formula & symmetry & case & method & remark & result & experiment \\
\hline
trigonal CoFeMn & P3m1 & - & MACE-MPA-0 (machine-learned potential) & - & enthalpy of formation 0.1 eV/atom & - \\
tetragonal Mg$_2$NaO$_{10}$Ta$_3$ & P4/mmm & - & GGA-PBE & - & lowest optical-branch frequency at the BZ center (negative for an imaginary mode) -175.6 cm^-1 & - \\
Ge2Sn3O10 & Cmmm & - & GGA-PBE & without LO-TO splitting & maximum zone-center phonon frequency (no LO-TO splitting) 743 cm^-1 & - \\
hexagonal N$_2$SZr$_2$ & P6$_3$/mmc & under 1.5 GPa & GGA-PBEsol & - & unit-cell edge length a 3.584 angstrom; lattice parameter c 12.67 angstrom; density 5.716 g cm⁻³; ⟨d$_{NN}$⟩ 2.249 angstrom; smallest first-neighbour distance of sulfur 2.784 angstrom; longest S–X distance (X = first-shell neighbor) 3.094 angstrom & N2SZr2 (P63/mmc) at ambient pressure: a = 3.602, c = 12.817 Å (powder, diffraction) \\
MoSeTe & P3m1 & -1.5% biaxial strain in the (0001) plane & PBE+D3(BJ) & - & volume per atom 21 A^3/atom & - \\
SnMoTe4 & P2/m & - & rev-vdW-DF2 & - & volume per atom 29 A^3/atom & - \\
monoclinic Ge$_3$Si$_4$Sn & Pm & biaxially strained by -2% in the (001) plane & HSE & - & theoretical energy gap 0.2 eV & - \\
tetragonal Ca$_5$Si$_3$ & I4/mcm & - & GGA-PBE & doubtful & N(E) within ~0.4 eV of E$_F$ 0.422 states/eV per atom & - \\
SiSn & P3m1 & -1.5% biaxial strain in the (0001) plane, other dimensions held & GFN1-xTB (tight binding) & - & total energy per atom referenced to zero strain 5.709 meV atom⁻¹; mean in-plane stress σ$_∥$ (positive = tensile) -2.316 GPa & - \\
rhombohedral Ge$_9$Pb & R3m & - & DFT-LDA & - & density 5.988 g cm⁻³; ⟨d$_{NN}$⟩ 2.462 angstrom; unit-cell edge length a 4.055 angstrom; lattice parameter c 50.30 angstrom; mean distance between the lead site and the 4 closest atoms 2.640 angstrom & - \\
tetragonal HfO$_8$TiZr$_2$ & I$\bar{4}$2m & - & PET-MAD-S 1.6 (machine-learned potential) & - & volume per atom 11 A^3/atom & - \\
BaZrIr6Si4 & P6/mmm & - & DFT-LDA & - & theoretical energy gap 0.0 eV & - \\
cubic BiFeO$_6$Sr$_2$ & Fm$\bar{3}$m & - & GGA-PBEsol & not the ground state; doubtful & shear modulus (VRH average) 29.84 GPa; aggregate Young's modulus Y (VRH) 83.15 GPa; elastic constant C$_{11}$ 256.9 GPa; elastic constant C$_{12}$ 66.08 GPa; elastic constant C$_{44}$ 9.97 GPa; Poisson's ratio (Hill) 0.393 & - \\
tetragonal BaBi$_2$Pb & P4/mmm & - & r²SCAN+rVV10 & - & N(E) within ~0.2 eV of E$_F$ 0.605 states/eV per atom; shear modulus (VRH average) 17.71 GPa; aggregate Young's modulus Y (VRH) 46.56 GPa; elastic constant C$_{11}$ 56.14 GPa; elastic constant C$_{12}$ 31.44 GPa; elastic constant C$_{13}$ 34.02 GPa & - \\
CoPdSi2 & P21 & -1.6% biaxial strain in the (001) plane & PET-OMat-S (machine-learned potential) & - & total energy per atom referenced to zero strain 3.585 meV atom⁻¹; mean in-plane stress σ$_∥$ (positive = tensile) -2.753 GPa & - \\
GdMnGe₂O₇ & Cmme & - & PBE+U & - & volume per atom 12 A^3/atom & - \\
monoclinic Re$_2$S$_7$SeW$_2$ & Pm & - & PBE+D3(BJ) & - & volume per atom 17 A^3/atom & - \\
Hf2Ta3C5 & R-3m & at 4.5 GPa & GGA-PBE & - & N(E) within ~0.2 eV of E$_F$ 0.257 states/eV per atom & - \\
monoclinic Br$_4$Si & P2$_1$/c & - & rev-vdW-DF2 & - & theoretical lowest direct bandgap 3.859 eV & - \\
Sr2CaGa3Si3H3 & R3 & - & GGA-PBE & - & reciprocal of the direction-averaged inverse hole effective mass 0.434 m_e & - \\
orthorhombic F$_4$MgZn & Cmmm & (001) biaxial strain, ε$_∥$ = -2.25%, ε$_⊥$ = 0 & DFT-LDA & doubtful & mean in-plane stress σ$_∥$ (positive = tensile) -6.789 GPa & - \\
trigonal BiO$_3$Sc & P3m1 & - & GGA-PBE & - & density 7.271 g cm⁻³; ⟨d$_{NN}$⟩ 2.224 angstrom; unit-cell edge length a 3.588 angstrom; lattice parameter c 6.186 angstrom; mean distance between the bismuth site and the 6 closest atoms 2.416 angstrom & - \\
half-Heusler PtSnTi & - & biaxially strained by -1.5% in the (001) plane & GGA-PBE & - & total energy per atom referenced to zero strain 5.872 meV atom⁻¹; mean in-plane stress σ$_∥$ (positive = tensile) -2.874 GPa & - \\
HgGeCl6 & - & sheet & PBE+SOC & - & conduction band minimum below the vacuum level 4.7 eV & - \\
monoclinic KLaO$_3$Pd & C2/m & biaxially strained by +1.6% in the (010) plane & GGA-PBE & - & unit-cell edge length a 13.72 angstrom; lattice constant b 3.978 angstrom; lattice parameter c 7.748 angstrom; density 5.416 g cm⁻³; ⟨d$_{NN}$⟩ 2.239 angstrom; smallest first-neighbour distance of palladium 2.011 angstrom & - \\
simple cubic Sn & - & - & r²SCAN & - & volume per atom 29 A^3/atom & Sn (I41/amd): volume 27.05 Å³/atom (diffraction) \\
rhombohedral AlO$_3$Sc & R32 & - & HSE & - & theoretical energy gap 6.4 eV & - \\
tetragonal AsBiLi$_6$ & P4/mmm & - & GGA-PBE & - & density 4.054 g cm⁻³; ⟨d$_{NN}$⟩ 2.756 angstrom; unit-cell edge length a 4.542 angstrom; lattice parameter c 6.464 angstrom; mean first-shell distance ⟨R⟩ for the Li site 2.954 angstrom & - \\
hexagonal STeW & P$\bar{6}$m2 & - & r²SCAN+rVV10 & - & volume per atom 22 A^3/atom & - \\
antifluorite GeMg$_2$ & - & - & vdW-DF-cx & without LO-TO splitting & maximum zone-center phonon frequency (no LO-TO splitting) 265 cm^-1 & - \\
hexagonal MoN$_6$Nb$_5$ & P$\bar{6}$m2 & - & PET-OMat-S (machine-learned potential) & - & shear modulus (VRH average) 169.2 GPa; aggregate Young's modulus Y (VRH) 431.6 GPa; elastic constant C$_{11}$ 531.0 GPa; elastic constant C$_{12}$ 229.3 GPa; elastic constant C$_{13}$ 193.1 GPa; elastic constant C$_{33}$ 595.4 GPa & - \\
hexagonal Co$_8$Ga$_2$NdY & P6/mmm & - & GGA-PBE & - & volume per atom 15 A^3/atom & - \\